Within PET-MAD-S 1.6 (machine-learned potential), a 2D sheet of GeSb2S4 (isotropic in-plane strain of -0.5%) is found to have a total energy per atom referenced to zero strain of 0.262 meV per atom and a mean normal membrane stress (tension positive) of -0.467 N/m.

Within PBE+D3(BJ), monoclinic silver carbonate (space group P21/m) (remark: doubtful: it includes the strain energy of another functional's geometry) is found to have an enthalpy of formation of -0.72 eV/atom. In the lab, it shows a formation enthalpy of -120.9 kcal/mol (298 K).

Within PBE+U, Sr4Ni2O7 (space group Cmce) is found to have a volume per atom of 14.2 Å^3/atom.

orthorhombic AlInCu2O4 (space group Imm2) ((100)-plane biaxial strain: -2%) was studied in PBEsol, where its volume per atom equals 11.5 Å^3/atom.

aluminum nitride was studied in PBE, where its computed band gap E_g equals 3.99 eV. As measured, it has a band gap of 6.2 eV (2H, direct).

rhombohedral BiScY2O6 (space group R3) (lattice fixed to that of La2ScBiO6) was studied in PBEsol, where its computed E_g^dir equals 3.092 eV.

orthorhombic ordered Sn0.5Si0.5O2 (space group Cmmm) ([001], [010] shear strain component = +4.5%) was studied in LDA, where its m_e* equals 0.30 m_0.

Sn2Ge2SSe3 (space group R-3m) (+1.6% biaxial strain in the (0001) plane) was studied in PBEsol, where its lattice strain perpendicular to the (0001) planes equals -1.506 %.

Within GFN1-xTB (tight binding), bronze-phase titanium dioxide ((001)-plane biaxial strain: -1.6%) is found to have a total energy per atom referenced to zero strain of 5.308 meV per atom and an average in-plane stress (tensile positive) of -5.160 GPa.

In2Ga2AlN5 (space group I-4m2) was studied in GFN1-xTB (tight binding), where its energy relative to the Imm2 ordering equals 11.80 meV per atom.

trigonal ordered Ga0.5Al0.5Sb (space group P3m1) ((11-20)-plane biaxial strain: -1%) was studied in MACE-MPA-0 (machine-learned potential), where its lowest q = 0 optical phonon frequency ν_opt (minus sign if imaginary) equals 49.83 cm^-1.

rhombohedral ScYN2 (space group R-3m) was studied in PBEsol, where its volume per atom equals 12.7 Å^3/atom.

GePbCSn (space group P3m1) (+3% biaxial strain in the (0001) plane, other dimensions held) was studied in PBEsol, where its total energy per atom referenced to zero strain equals 17.42 meV per atom and its average in-plane stress (tensile positive) equals 3.914 GPa.

Within PET-OMat-S (machine-learned potential), GeSi4C5 (space group R3m) is found to have a lowest q = 0 optical phonon frequency ν_opt (minus sign if imaginary) of 129.9 cm^-1.

Within PBE+D3(BJ), SrHg2SnO5 (space group P3m1) is found to have an enthalpy of formation of -1.03 eV/atom.

tetragonal ScYAs2 (space group P4/mmm) was studied in PBEsol (remark: without LO-TO splitting), where its ω_max(Γ) equals 237 cm^-1.

tetragonal ordered Sn0.125Ge0.125Si0.75 (space group P-42m) (uniaxial [110] strain of +0.75%) was studied in GW (G₀W₀@PBE), where its computed E_g^dir equals 0.553 eV.

tetragonal sodium disilicate (space group P4/mmm) was studied in PBEsol, where its volume per atom equals 9.7 Å^3/atom. Experimentally, Na2Si2O5 (P21/c) has a volume of 12.80 Å³/atom (diffraction).

Within PBE, tetragonal Mn6Er2As5 (space group I4/mmm) is found to have a volume per atom of 16.3 Å^3/atom.

Within PBE, Cu2PbNP (space group P4/mmm) is found to have a D_calc of 7.683 g cm⁻³, a ⟨d_NN⟩ of 2.259 Å, an a-axis lattice constant of 3.891 Å, a unit cell dimension c of 5.416 Å and a mean distance between the copper site and the 2 closest atoms of 1.945 Å.

Within PBE, rhombohedral Mn3ZnO7 (space group R-3) ((0001)-plane biaxial strain: +2%) is found to have a maximum local spin moment of 2.974 μB.

tetragonal ScMgSe2I (space group I-4m2) was studied in PBEsol, where its a-axis lattice constant equals 4.262 Å, its unit cell dimension c equals 15.91 Å, its D_calc equals 4.068 g cm⁻³ and its ⟨d_NN⟩ equals 2.649 Å.

cubic SnLiMg (space group F-43m) was studied in PET-OMAD-S (machine-learned potential), where its enthalpy of formation equals -0.13 eV/atom.

Within PBEsol, a 2D sheet of tin monoxide (in-plane uniaxial ε = +2%, ⊥ shortest lattice translation) is found to have an a-axis lattice constant of 3.338 Å, a ⟨d_NN⟩ of 2.129 Å, a distance between the outermost atomic planes of 2.663 Å, a shortest Sn–X distance (X in the first shell) of 2.129 Å, a longest Sn bond length in the first coordination shell of 2.159 Å and an in-plane transverse strain of -0.300 %.